{"compound": "ordered In₀.₄Al₀.₆Sb", "space_group": "R3m", "method": "PW91", "atomic volume [Å3/atom]": 32.6}
{"compound": "Au1 Li3 Ni2 O4", "space_group": "Fddd", "method": "PBE+U", "atomic volume [Å3/atom]": 11.7}
{"compound": "ZrVN2", "space_group": "P-6m2", "system": "at 7.5 GPa", "method": "PET-OMat-S (machine-learned potential)", "atomic volume [Å3/atom]": 10.0}
{"compound": "Ba1 O6 Ti3", "space_group": "P4/mmm", "system": "pressurized to 12 GPa", "method": "PET-OMat-S (machine-learned potential)", "atomic volume [Å3/atom]": 11.5}
{"compound": "Cd2 Mg5 O7", "space_group": "I4/mmm", "system": "under biaxial strain of -3% in the (001) plane", "method": "PET-MAD-S 1.6 (machine-learned potential)", "atomic volume [Å3/atom]": 10.3}
{"compound": "rock-salt scandium nitride", "space_group": "Fm-3m", "system": "under biaxial strain of +0.8% in the (001) plane", "method": "SCAN", "atomic volume [Å3/atom]": 11.5, "experimental value": "unstrained ScN (Fm-3m): volume = 11.46 Å³/atom (diffraction)"}
{"compound": "Cd1 Hg2 O6 Zn3", "space_group": "Cm", "method": "PET-OMat-S (machine-learned potential)", "atomic volume [Å3/atom]": 14.9}
{"compound": "Co2 Rh1 Ta1", "space_group": "P4/mmm", "method": "PET-OMat-S (machine-learned potential)", "atomic volume [Å3/atom]": 13.0}
{"compound": "Pb2ZrFeO6", "space_group": "Fm-3m", "method": "SevenNet-l3i5 (machine-learned potential)", "atomic volume [Å3/atom]": 13.3}
{"compound": "Ni1 Ru3", "space_group": "P-6m2", "system": "under biaxial strain of +3% in the (0001) plane", "method": "WC", "atomic volume [Å3/atom]": 13.4}
{"compound": "Al5B2N7", "space_group": "R3m", "method": "PET-OMAD-S (machine-learned potential)", "atomic volume [Å3/atom]": 9.2}
{"compound": "silver selenide", "space_group": "Cmcm", "system": "relaxed from Cmcm", "method": "LDA", "atomic volume [Å3/atom]": 20.8, "experimental value": "Ag2Se (P212121): volume = 19.80 Å³/atom (diffraction)"}